First-principles data

* MnRhSnO6 (P4_2nm, No. 102): r²SCAN + SOC magneto-crystalline anisotropy energy density K_MCA 0.013 MJ/m³, MCA energy 0.0038 meV per magnetic atom, net spin magnetization 0.24 T
* SrY4Au5 (P4/mmm): r2SCAN free-carrier plasma energy without interband screening 4.52 eV, lowest unscreened intraband plasma energy over electric-field directions 3.06 eV, lowest plasmon excitation energy 11.90 eV, plasmonic figure of merit −ε′/ε″ at 633 nm 0.70, absorptance averaged over the solar spectrum in the opaque limit 37 %, light transmittance τv of a 10 nm layer 55 %
* rock salt CsBr: HSE06 theoretical minimum direct energy gap 5.57 eV, theoretical band gap with SOC 5.39 eV, theoretical direct band gap with SOC 5.39 eV [expt.: CsBr (Pm-3m): band gap 7.3 eV]
* Rb3K3SnI8 (R-3m, No. 166): r²SCAN+rVV10 Bader volume averaged over Rb sites 30.3 Å^3, Bader volume averaged over K sites 23.1 Å^3, Bader volume averaged over Sn sites 25.9 Å^3, Bader volume averaged over I sites 59.2 Å^3
* Y3ZnIn3Ge2 (P-62m): r2SCAN absolute value of the nuclear quadrupole coupling constant of germanium 47.2 MHz, highest pure quadrupole resonance frequency of germanium 7.87 MHz
* Rb3Bi2Br9 (P2_1/c, No. 14): r²SCAN+rVV10 ΔE_hull 0.0 meV atom⁻¹, crystal binding energy relative to isolated atoms 2.87 eV/atom, mass per unit volume 4.53 g/cc, ΔEf with SOC -1.320 eV/atom [expt.: Rb3Bi2Br9 (phase not stated): density 4.51 g/cm³ (single crystal)]
* Zr2CuAs (P21/m): r2SCAN atomic volume 18.0 Å^3/atom
* La4AgGaO (Cmcm, No. 63): r2SCAN real dielectric function ε1(633 nm) -2.1, ε2 at 633 nm 16
* Ti3VIn2 (P-3m1): r²SCAN + SOC orbital moment μL of V for spins parallel to the c axis -0.023 Bohr magnetons, m_orb(V) for M ∥ a -0.024 Bohr magnetons
* HfCu4Zn5 (P4/mmm): r2SCAN (ρλ)_max (worst transport axis) 12.4 ×10⁻¹⁶ Ω m²
* Ca5Si2N6 (C2/c, No. 15): r2SCAN K0 105 GPa
* LaIr2GaSn (P4/nmm, No. 129): r2SCAN real dielectric function ε1(633 nm) 2.1, ε2 at 633 nm 20
* LiZnBO3 (P-1, No. 2): r²SCAN + SOC magnitude of the valence-band spin splitting 0.00 meV, α (VB spin splitting) 0.00 eV Å, spin splitting of the conduction band 0.00 meV, spin-splitting parameter α of the conduction band 0.00 eV Å
* SrAg2ZrCl8 (P-1): r²SCAN+rVV10 average electron effective mass 2.70 m₀
* C14H9NOS (P2_1, No. 4): HSE06 theoretical bandgap energy 3.44 eV
* Ca2PuZrN4 (P2/m, No. 10): r2SCAN formation energy from the elements -1.60 eV/atom